DFT results

PET-OMat-S (machine-learned potential) predicts that Ruddlesden-Popper La2CoO4 in No. 139 ([100] axis strained uniaxially by -2%) has a volume of 13.4 Å³/atom. As measured, unstrained La2CoO4 (Cmce) has a volume of 13.50 Å³/atom (diffraction). SevenNet-0 (machine-learned potential) predicts that hexagonal Ta5NbN6 in No. 174 has a volume of 11.6 Å³/atom. SevenNet-0 (machine-learned potential) gives trigonal Sc2GaN3 in No. 164 a volume of 10.9 Å³/atom. GGA-PBEsol gives trigonal TaNbC in No. 156 (-1.5% isotropic strain within the (0001) plane) a volume of 13.4 Å³/atom. PET-OMAD-S (machine-learned potential) predicts that trigonal HgBiS2 in No. 156 has a volume of 27.3 Å³/atom. GGA-PBEsol gives Mg4As2S in P-6m2 a volume of 26.0 Å³/atom. GGA-PBE gives La2NiZn10 in I4/mmm a volume of 18.8 Å³/atom. PET-OMat-S (machine-learned potential) gives CoPd in Fd-3m a volume of 13.4 Å³/atom. GFN1-xTB (tight binding) gives orthorhombic Si3Ge2Sn in No. 44 (+1.2% isotropic strain within the (001) plane) a volume of 24.5 Å³/atom. MACE-MPA-0 (machine-learned potential) gives cubic IrSi in No. 221 a volume of 13.3 Å³/atom. In the lab, IrSi (Pnma) shows a volume of 13.99 Å³/atom (diffraction). GGA-PBE predicts that ZrGe2SiO8 in P3 has a volume of 20.0 Å³/atom. GGA-PBE predicts that cubic MgCa2TeO6 in No. 225 has a volume of 12.2 Å³/atom. GGA-PBEsol predicts that orthorhombic Si7C4Ge3 in No. 44 (-3.6% isotropic strain within the (001) plane) has a volume of 13.3 Å³/atom. GGA-PBEsol predicts that tetragonal LuNi2Si2 in No. 139 has a volume of 14.1 Å³/atom. GGA-PBEsol gives trigonal PbSi3Ge4 in No. 156 a volume of 23.6 Å³/atom. r²SCAN gives orthorhombic PbSnSTe in No. 25 a volume of 31.2 Å³/atom. r²SCAN predicts that tetragonal LaC2 has a volume of 17.1 Å³/atom. In experiments on it, the volume is 16.95 Å³/atom (diffraction). PET-OMat-S (machine-learned potential) predicts that monoclinic Mn2SeTe in No. 10 has a volume of 22.3 Å³/atom. CHGNet 0.3.0 (machine-learned potential) gives C15 CaPt2 a volume of 19.2 Å³/atom. PET-OMat-S (machine-learned potential) gives Ge3Si3N8 in P-6 a volume of 11.6 Å³/atom. MACE-MPA-0+D3(BJ) (machine-learned potential) gives tetragonal YTaO4 in No. 119 a volume of 15.0 Å³/atom. As measured, YTaO4 (P2/c) has a volume of 12.22 Å³/atom (diffraction). r²SCAN gives cubic Lu2Si2O7 in No. 227 ([110] axis strained uniaxially by +1%) a volume of 9.9 Å³/atom. In experiments on unstrained Lu2Si2O7 (C2/m), the volume is 12.51 Å³/atom (293 K, diffraction). LDA predicts that LiInI4 in P-3m1 has a volume of 30.9 Å³/atom. Experiment gives LiInI4 (P21/c) a volume of 40.04 Å³/atom (diffraction). SevenNet-0 (machine-learned potential) gives monoclinic In6Se7 in No. 11 ([100] axis strained uniaxially by +2%) a volume of 27.3 Å³/atom. As measured, unstrained In6Se7 (P21) has a volume of 25.55 Å³/atom (diffraction). r²SCAN gives rock-salt AgCl ([001] axis strained uniaxially by -1.5%) a volume of 21.2 Å³/atom. As measured, unstrained AgCl (Fm-3m) has a volume of 21.33 Å³/atom (diffraction). SevenNet-l3i5 (machine-learned potential) gives rhombohedral MgZn3HfO6 in No. 160 a volume of 12.3 Å³/atom. GFN1-xTB (tight binding) gives hexagonal GaAs in No. 194 a volume of 19.8 Å³/atom. In experiments on GaAs (F-43m), the volume is 22.59 Å³/atom (diffraction). GFN1-xTB (tight binding) gives beta-tin Ge in No. 141 a volume of 19.2 Å³/atom. In experiments on Ge (Fd-3m), the volume is 22.64 Å³/atom (298 K, diffraction). PBE+D4 gives B2 AuZn in No. 221 a volume of 15.5 Å³/atom. In experiments on it, the volume is 15.58 Å³/atom (diffraction). PET-OMAD-S (machine-learned potential) predicts that CaCuO2 in Cmcm has a volume of 12.3 Å³/atom. GGA-PBEsol predicts that monoclinic ZrO2 in P21/c has a volume of 11.6 Å³/atom. Measurements on ZrO2 (P21/c) find a volume of 11.73 Å³/atom (298 K, diffraction). MACE-MPA-0 (machine-learned potential) predicts that monoclinic Ge2Si3 in No. 8 (under an applied pressure of 1 GPa) has a volume of 21.2 Å³/atom.